DFT results

L12 Pt3Fe (Pm-3m, no. 221) was studied in DFT-PBEsol (remark: not the ground state), where its volume equals 14 Å3/atom. As measured, it has a volume of 14.42 Å³/atom (diffraction). Within PET-OMat-S (machine-learned potential), GaCo2PtSc4 (R-3m, no. 166) is found to have a C44 of 40.37 GPa, a VRH Poisson's ratio of 0.314, a longitudinal acoustic velocity (polycrystalline average) of 4.901 km s⁻¹, a polycrystalline transverse sound velocity of 2.554 km s⁻¹ and a θD^el of 331.0 K. InAu6Sb (Pmm2, no. 25) (-1.5% uniaxial strain along [100]) was studied in DFT (LDA) (remark: doubtful: the k-mesh, or the interpolation on it, may be too coarse), where its DOS near EF (about ±0.2 eV) equals 0.315 states/eV per atom. CoMnYGe2 (I-4m2, no. 119) was studied in PET-OMat-S (machine-learned potential), where its formation enthalpy equals -0.5 eV per atom. Ge2Sn4Se5Te (P3m1) (+1.5% shear strain between [1-100] and [11-20]) was studied in N12, where its theoretical band-gap energy equals 0.2 eV. Y4AsN2Se (P2/m, no. 10) was studied in DFT-HSE06, where its DOS near EF (about ±0.2 eV) equals 0.212 states/eV per atom, its modulus of rigidity (Hill average) equals 75.14 GPa, its VRH Young's modulus equals 185.6 GPa, its VRH Poisson's ratio equals 0.235, its longitudinal acoustic velocity (polycrystalline average) equals 6.050 km s⁻¹ and its polycrystalline transverse sound velocity equals 3.561 km s⁻¹. PbBaCl (R-3m, no. 166) was studied in rev-vdW-DF2, where its min. optical phonon freq. at Γ (imag. as negative) equals 55.85 cm-1. Within DFT-r2SCAN, NbW2Mo4 (C2/m) (+1.6% uniaxial strain along [001]) is found to have a maximum first-shell bond length around molybdenum of 2.796 Å and a strain averaged over the two transverse directions of -0.502 %. C5H5ClIN (P2_1/m, no. 11) was studied in r²SCAN+D3(BJ)-ATM, where its volume equals 14 Å3/atom. As measured, it has a volume of 14.63 Å³/atom (295 K, diffraction). Within DFT-PBEsol, Bi2CuF8 (C2/m, no. 12) is found to have a density of 6.907 g/cm3, a mean nearest-neighbour distance of 2.150 Å, a unit-cell edge length b of 3.598 Å, a c of 5.665 Å, a β (conventional cell) of 92.02 deg and an average distance from the Cu site to its 4 nearest neighbors of 2.045 Å. Within DFT-r2SCAN, Ni3O8 (R-3, no. 148) is found to have a unit-cell edge length a of 6.613 Å, a c of 7.953 Å, a density of 5.029 g/cm3 and a mean nearest-neighbour distance of 1.573 Å. Within r²SCAN+D3(BJ), C3H6N6O5 (P2_1/c, no. 14) (at 1.5 GPa) is found to have a volume of 9 Å3/atom. Experiment gives C3H6N6O5 (P21/c) at ambient pressure a volume of 9.64 Å³/atom (173 K, diffraction). Sn3Ni4Sb (C2/c, no. 15) was studied in DFT-r2SCAN, where its volume equals 17 Å3/atom. C4H6Cl10Si4 (P-1, no. 2) was studied in HSE06+D3, where its volume equals 20 Å3/atom. In the lab, it shows a volume of 18.94 Å³/atom (293 K, diffraction). Within r²SCAN+rVV10, NbTaRb2O6 (Imm2, no. 44) is found to have a me* of 0.58 m₀. Within SevenNet-l3i5 (machine-learned potential), Cu2C2N2TeSe (P3m1, no. 156) is found to have a C44 of 6.18 GPa, a VRH Poisson's ratio of 0.385, a longitudinal acoustic velocity (polycrystalline average) of 3.650 km s⁻¹, a polycrystalline transverse sound velocity of 1.578 km s⁻¹ and a θD^el of 191.1 K. Within vdW-DF-cx, PtSrGe3 (I4mm, no. 107) (-1.5% biaxial strain in the (001) plane) is found to have a DOS near EF (about ±0.2 eV) of 0.322 states/eV per atom. NiRu7 (Fm-3m, no. 225) was studied in DFT-HSE06 (remark: doubtful), where its DOS near EF (about ±0.2 eV) equals 0.574 states/eV per atom. Within DFT-HSE06, In2Sn2Ag3Cu3 (Pm, no. 6) is found to have a formation enthalpy of 0.0 eV per atom. Within DFT-r2SCAN, Sc2In (I4/mmm) is found to have a volume of 23 Å3/atom. Fe2BC (P-6m2, no. 187) was studied in DFT-PBEsol, where its volume equals 8 Å3/atom. Within DFT-r2SCAN, TaSiGe (P3112) (-2.4% uniaxial strain along [0001], other dimensions held) is found to have a mean nearest-neighbour distance of 2.565 Å, a shortest bond length from Ge to its first coordination sphere of 2.553 Å and a maximum first-shell bond length around germanium of 2.884 Å. B2 PdMn (Pm-3m, no. 221) (-2% biaxial strain in the (111) plane) was studied in DFT-PBEsol (remark: not the ground state), where its DOS near EF (about ±0.2 eV) equals 0.600 states/eV per atom, its spin polarization ratio near the Fermi energy equals -56.75 %, its maximum atom-resolved spin moment equals 3.897 μB, its strain energy equals 11.80 meV per atom and its mean biaxial stress (tension positive) equals -6.637 GPa. When unstrained PdMn (P4/mmm) is measured, the ordered moment is 4.4 μB (for Mn, neutron diffraction). C30H36Br2N2O4 (P-1, no. 2) was studied in r²SCAN+D3(BJ) (remark: doubtful), where its me* equals 5.44 m₀.